Calculations on MnFeNiO<sub>4</sub> (Imma) (at 5 GPa) with CHGNet 0.3.0 (machine-learned potential) yield a volume per atom of 10.5 Å³/atom.

Calculations on NbMoS<sub>4</sub> (P-6m2) (+0.5% uniaxial strain along [1-100]) with LDA yield a volume per atom of 17.7 Å³/atom.

With WC, we obtain for B<sub>2</sub>AsSb (P3m1) a volume per atom of 16.1 Å³/atom.

With rev-vdW-DF2, we obtain for HfTa2ZrSi4 (Pmm2) (+2% biaxial strain in the (001) plane) a volume per atom of 17.3 Å³/atom.

With LDA, we obtain for SiO<sub>2</sub> (P2<sub>1</sub>3) a volume per atom of 12.7 Å³/atom. In experiments on it, the volume is 15.29 Å³/atom (diffraction).

With PET-OMAD-S (machine-learned potential), we obtain for HfTaC2 (P4/mmm) (at 15 GPa) a volume per atom of 10.9 Å³/atom.

With PBE, we obtain for Pt2Mo-type VNi2 (Immm) a volume per atom of 11.5 Å³/atom. As measured, it has a volume of 11.57 Å³/atom (diffraction).

With PBEsol, we obtain for Sc4YN5 (C2/m) a volume per atom of 11.8 Å³/atom.

Calculations on ordered Ga<sub>1.5</sub>Al<sub>1.5</sub>NP<sub>2</sub> (Cm) (-0.8% biaxial strain in the (010) plane) with LDA yield a volume per atom of 16.4 Å³/atom.

Calculations on CoPd3GeSi3 (Pm) (-1% biaxial strain in the (001) plane) with PBEsol yield a volume per atom of 13.9 Å³/atom.

Calculations on BaAgAs (P6<sub>3</sub>/mmc) with PBE+D3(BJ) yield a volume per atom of 27.2 Å³/atom. In the lab, BaAgAs (P63/mmc) shows a volume of 27.32 Å³/atom (diffraction).

Calculations on CdPbSe2 (P4mm) (at 2 GPa) with vdW-DF-cx yield a volume per atom of 25.5 Å³/atom.

Calculations on alpha-Sr<sub>2</sub>CrO<sub>4</sub> (I4/mmm) with SevenNet-0 (machine-learned potential) yield a volume per atom of 13.4 Å³/atom. Measurements on Sr2CrO4 (Pna21) find a volume of 14.80 Å³/atom (diffraction).

With PBEsol, we obtain for Hf<sub>2</sub>Ti<sub>2</sub>VN<sub>5</sub> (I4/mmm) (-1% biaxial strain in the (001) plane) a volume per atom of 10.0 Å³/atom.

With PBE, we obtain for ZrMo<sub>3</sub>Fe<sub>3</sub>Si<sub>6</sub> (Cmm2) (remark: not the ground state) a volume per atom of 14.4 Å³/atom.

With GFN1-xTB (tight binding), we obtain for ordered In<sub>0.5</sub>Ga<sub>0.5</sub>P<sub>0.5</sub>As<sub>0.5</sub> (R3m) (-1.5% biaxial strain in the (0001) plane) a volume per atom of 23.9 Å³/atom.